| crystal | space group | system | measured | theory | volume [Å³/atom] |
|---|---|---|---|---|---|
| tetragonal Y4PtSe3 | I4/mmm | - | - | optB86b-vdW | 23.8 |
| rhombohedral Sn2O3 | R-3 | - | - | DFT-HSE06 | 18.8 |
| rhombohedral Sc2AsS | R-3m | - | - | DFT-r2SCAN | 19.1 |
| κ-Hf9W4B | - | - | - | DFT-r2SCAN | 19.2 |
| V3W2O12 | Pbcn | - | - | DFT-r2SCAN | 15.9 |
| LaMn2Si2 | I4/mmm | - | volume = 17.96 Å³/atom (diffraction) | DFT-PBEsol | 16.5 |
| tetragonal Au3Sn | I4/mmm | - | - | DFT-r2SCAN | 19.0 |
| columbite-type MgV2O6 | Pbcn | - | MgV2O6 (C2/m): volume = 11.28 Å³/atom (diffraction) | DFT-HSE06 | 10.0 |
| triclinic CdZn15Ge16As8P24 | P1 | - | - | r²SCANh | 20.6 |
| orthorhombic W15PtC16 | Fmm2 | - | - | DFT-r2SCAN | 10.4 |
| cubic Zr7TaPd16Ga8 | Fm-3m | - | - | DFT-r2SCAN | 16.4 |
| rhombohedral Mg8Al15RuO32 | R-3m | - | - | DFT-r2SCAN | 9.6 |
| ThZr2Co9 | R-3m | - | - | DFT-r2SCAN | 14.0 |
| AgCl2 | C2/m | - | - | r²SCAN+rVV10 | 23.9 |
| monoclinic Ba16Cu31InO32 | C2/m | - | - | DFT-HSE06 | 16.9 |
| orthorhombic Cs2AgNbS4 | Fddd | - | volume = 32.21 Å³/atom (diffraction) | DFT-r2SCAN | 33.2 |
| monoclinic CdGa2Se2S2 | C2 | - | - | DFT-r2SCAN | 24.4 |
| orthorhombic Co2Ge | Pnma | NSP calculation | - | DFT-r2SCAN | 11.1 |
| RaPt5 | P6/mmm | - | - | DFT-r2SCAN | 19.8 |
| monoclinic YZn8In7Al8O32 | C2/m | - | - | r²SCANh | 11.5 |
| trigonal Nb2C | P-3m1 | - | - | DFT-PBEsol | 13.8 |
| monoclinic Ca2ZnO3 | C2/c | - | - | HSEsol | 13.0 |
| trigonal Cs24Pr8Sb15O45(BO3) | P3m1 | - | - | DFT-r2SCAN | 23.2 |
| rhombohedral Bi2Te3 | R-3m | NSP calculation | Bi2Te3 (R-3m): volume = 33.87 Å³/atom (diffraction) | r²SCAN+rVV10 | 35.2 |